DFT results

## boron monoselenide (No. 164), 2D slab, 1 ML
LDA+SOC results
ionization potential (IP): 5.86 eV

## Pd3NiSe8 (C2/m), sheet, 1 layer
r2SCAN+D3(BJ) results
ionization potential (IP): 5.54 eV

## Cs2OsO2Cl4 (I4/mmm), (100) surface, 3.6 Å film
r2SCAN+rVV10 results
ionization potential (IP): 5.96 eV

## ilmenite-type calcium stannate(11-20) surface, 11.0 Å thick film
DFT (r2SCAN) results
ionization potential (IP): 6.53 eV
experiment: CaSnO3 (Pnma): ionisation energy 8.305 eV (film, 12 nm, in situ UPS)

## Ti₃MgO₆(11-20) surface (No. 148), 7.7 Å thick film
DFT-LDA results
ionization potential (IP): 4.42 eV

## Mo2SSeTe2 (Cm), sheet, 4 layers
HSE06+D3 results
remark: doubtful
ionization potential (IP): 5.45 eV

## Al₂InN₃(010) surface (No. 9), 4.9 Å thick film
SG4 results
ionization potential (IP): 4.60 eV

## SnSrF₆(001) surface (No. 225), 8.7 Å thick film
hybrid DFT (HSE06) results
ionization potential (IP): 10.88 eV

## CdPb₂STe₂(11-20) surface (No. 164), 10.8 Å thick film
hybrid DFT (HSE06) results
ionization potential (IP): 5.07 eV

## niobium oxide dibromide (No. 2), 2D slab, 1 ML
r2SCAN+D3(BJ) results
ionization potential (IP): 5.96 eV

## Mg2Pb2SnS5 (R3m), (11-20) surface, 3.9 Å film
DFT (PBEsol) results
ionization potential (IP): 5.20 eV

## CuGeNO(010) surface (No. 26), 20.2 Å thick film
rev-vdW-DF2 results
ionization potential (IP): 5.68 eV

## AlInS₃ (No. 12), 2D slab, 1 ML
rVV10 results
ionization potential (IP): 6.94 eV

## elpasolite CrNaK₂F₆(110) surface, 5.8 Å thick film
hybrid DFT (HSE06) results
ionization potential (IP): 6.78 eV

## Ga₂SeS, neutral sulfur antisite on the gallium site (S(Ga)) (next to 1 Ga, 2 S and 1 Se) in a sheet, 32-site supercell
hybrid DFT (HSE06) results
remark: doubtful
ionization potential (IP): 6.27 eV

## cesium tetrabromogallate(100) surface (No. 62), 6.1 Å thick film
HSE12 results
ionization potential (IP): 8.03 eV